{"compound": "Ni2CuAl", "space_group": "P4/mmm", "method": "LDA+SOC", "density of states within about 0.2 eV of the Fermi energy [states/eV per atom]": 0.263}
{"compound": "Ag3PSe4", "space_group": "Pmn21", "system": "-1.5% biaxial strain in the (001) plane", "method": "PET-OMat-S+D3(BJ) (machine-learned potential)", "volume [Å³/atom]": 23.2}
{"compound": "CuHS", "space_group": "Aem2", "method": "rSCAN", "effective mass of electrons [m_e]": 0.25}
{"compound": "PbMnCdF6", "space_group": "P312", "method": "PET-OMat-S (machine-learned potential)", "volume [Å³/atom]": 16.9}
{"compound": "ordered Mg0.5Hg0.25Zn0.25Se0.25Te0.75", "space_group": "Pm", "method": "mBEEF", "calculated energy band gap [eV]": 1.32}
{"compound": "C5H4Br2OS2", "space_group": "C2/c", "system": "at 2 GPa", "method": "r²SCAN+D3(BJ)", "min. optical phonon freq. at Γ (imag. as negative) [cm-1]": 50.98}
{"compound": "Ta3W2Ru", "space_group": "Cmmm", "method": "optB88-vdW", "remark": "doubtful: it includes the strain energy of another functional's geometry", "ΔHf [eV atom⁻¹]": -0.23}
{"compound": "iron(II) carbodiimide", "space_group": "Cmcm", "method": "DFT-PBEsol", "density of states within about 0.4 eV of the Fermi energy [states/eV per atom]": 0.618, "largest local spin magnetic moment μ_spin [μ_B]": 3.152}
{"compound": "tin(II) sulfide", "space_group": "I4/mmm", "method": "DFT-PBEsol", "a-axis length [Å]": 4.037, "lattice parameter c [Å]": 12.59, "density [g/cm^3]": 4.881, "mean nearest-neighbour (NN) spacing [Å]": 2.594, "minimum distance from Sn to any other atom [Å]": 2.594, "experiment": "SnS (Pnma): density = 5.08 g/cm³ (288 to 298 K)"}
{"compound": "AgF2H", "space_group": "R-3m", "system": "+2% biaxial strain in the (0001) plane", "method": "rSCAN", "effective mass of electrons [m_e]": 0.56}
{"compound": "CSe2", "space_group": "Pnma", "method": "TASK", "harmonic mean of the directional hole effective masses [m_e]": 1.875}
{"compound": "niobium gallium carbide MAX phase", "space_group": "P63/mmc", "method": "r²SCAN+SOC", "calculated energy band gap [eV]": 0.00}
{"compound": "AgHgCdSiS4", "space_group": "I-4", "method": "MACE-MPA-0 (machine-learned potential)", "remark": "doubtful: it relaxed to a cell whose proportions differ from the given one's by over 8%", "Voigt–Reuss–Hill shear modulus [GPa]": 4.26, "modulus of elasticity (Hill average) [GPa]": 12.27, "c11 [GPa]": 52.47, "c12 [GPa]": 34.67, "c13 [GPa]": 30.77, "c33 [GPa]": 33.04}
{"compound": "GdCo2Ge2", "space_group": "I4/mmm", "system": "+4.5% shear strain between [001] and [100]", "method": "MACE-MPA-0 (machine-learned potential)", "elastic strain energy [meV/atom]": 8.195, "shear stress [GPa]": 3.602}
{"compound": "ordered Sr0.5Ca0.5O", "space_group": "P-3m1", "method": "hybrid DFT (HSE06)", "ΔHf [eV atom⁻¹]": -2.74}
{"compound": "Fe5Pt4Ni", "space_group": "P4/mmm", "system": "+0.75% uniaxial strain along [001]", "method": "hybrid DFT (HSE06)", "calculated energy band gap [eV]": 0.00}
{"compound": "ordered Mg0.2Hg0.4Zn0.4Te", "space_group": "Imm2", "method": "hybrid DFT (HSE06)", "calculated energy band gap [eV]": 1.14}
{"compound": "Nb3WCN2", "space_group": "Imm2", "method": "DFT (LDA)", "density of states within about 0.2 eV of the Fermi energy [states/eV per atom]": 0.366}
{"compound": "Ir8Cu", "space_group": "I4/mmm", "method": "DFT (LDA)", "density of states within about 0.2 eV of the Fermi energy [states/eV per atom]": 1.134}
{"compound": "magnesium germanium nitride", "space_group": "R-3m", "system": "on the lattice of MnGeN2", "method": "DFT (r2SCAN)", "calculated energy band gap [eV]": 0.00, "experiment": "MgGeN2 (Pna21): band gap = 4.28 eV (film, optical transmittance)"}
{"compound": "CoPb2", "space_group": "C2/m", "method": "DFT-PBEsol", "remark": "without LO-TO splitting", "top zone-centre optical mode [cm-1]": 191}
{"compound": "Sc2Ni2Zn", "space_group": "Immm", "system": "-0.75% biaxial strain in the (010) plane", "method": "DFT-PBEsol", "volume [Å³/atom]": 15.2}
{"compound": "Co7Ni5", "space_group": "Pmm2", "system": "+2% uniaxial strain along [001]", "method": "HISS", "remark": "doubtful", "elastic strain energy [meV/atom]": -29.53, "uniaxial stress (tension positive) [GPa]": 2.939}
{"compound": "CdAlSbTe", "space_group": "R3m", "method": "DFT (LDA)", "Voigt–Reuss–Hill shear modulus [GPa]": 22.53, "modulus of elasticity (Hill average) [GPa]": 59.26, "c11 [GPa]": 85.69, "c12 [GPa]": 37.08, "c13 [GPa]": 34.27}
{"compound": "HfMnCoRh", "space_group": "F-43m", "method": "PET-OMat-S (machine-learned potential)", "remark": "without LO-TO splitting", "top zone-centre optical mode [cm-1]": 202}
{"compound": "ordered Fe3Ga0.5Al0.5", "space_group": "P4/mmm", "method": "rMS-RPBEl", "magnetic moment [μB per atom]": 1.77}
{"compound": "Mg6MnAs2", "space_group": "P-62m", "system": "P-62m order with 42% unlike pairs", "method": "mBEEF", "remark": "not the ground state", "density of states within about 0.4 eV of the Fermi energy [states/eV per atom]": 0.360, "spin polarization ratio near the Fermi energy [%]": -13.71, "largest local spin magnetic moment μ_spin [μ_B]": 3.920}
{"compound": "Mg3Sc2Co2", "space_group": "C2/m", "method": "MACE-MPA-0 (machine-learned potential)", "volume [Å³/atom]": 18.8}
{"compound": "cesium tetrathioarsenate", "space_group": "I-43m", "method": "DFT-PBEsol", "harmonic mean of the directional hole effective masses [m_e]": 2.557}
{"compound": "CaAgTeI", "space_group": "R-3m", "method": "rMS-RPBEl", "remark": "doubtful: it includes the strain energy of another functional's geometry", "ΔHf [eV atom⁻¹]": -1.06}
{"compound": "ordered RhPdSb0.5As0.5", "space_group": "P4mm", "system": "+1% uniaxial strain along [110]", "method": "r²SCAN+SOC", "density of states within about 0.2 eV of the Fermi energy [states/eV per atom]": 0.152}
{"compound": "LaYAl2O6", "space_group": "Pmma", "system": "Pmma order with 67% unlike pairs", "method": "TPSS", "remark": "doubtful: it includes the strain energy of another functional's geometry", "E − E(Imm2 ordering) [meV/atom]": 3.238}